Computed values

- Ca2NiCuSn4 (Amm2): DFT-HSE06 DOS within ~0.2 eV of E_F 0.306 states/eV per atom
- MnPd4Al5 (P4/mmm): DFT-HSE06 net magnetization 0.35 μB per atom
- YGaSe2 (R-3m), neutral yttrium-site vacancy (V_Y), 28 atoms per supercell, pure elements as reference: DFT (LDA) (remark: doubtful: it includes the strain energy of another functional's geometry) defect formation enthalpy ΔH_f 6.19 eV
- CaPbO3 (Pnma), (100) surface, 11.8 Å film: DFT-PBEsol computed minimum direct energy gap 0.658 eV
- alpha-PbO2-type tin(IV) oxide (Pbcn), iridium dopant on a tin site (Ir_Sn), 1 out of 8: DFT-HSE06 (remark: doubtful) computed largest energy gap near the Fermi level 2.016 eV [measured: SnO2 (Pbcn): band gap 3.74 eV (film, optical transmission)]
- germanium(II) telluride (GeTe), neutral germanium on the tellurium site (Ge_Te) in a sheet, 36-atom supercell: DFT-HSE06 computed largest energy gap near the Fermi level 0.573 eV, computed energy gap between occupied and unoccupied states 0.132 eV
- MgCdI4 (R-3m), aluminum dopant on a cadmium site (Al_Cd), 1 out of 4: HSE06+D3(BJ) computed largest energy gap near the Fermi level 1.928 eV
- CaV3Sb4 (Fmmm): DFT (LDA) DOS within ~0.4 eV of E_F 0.817 states/eV per atom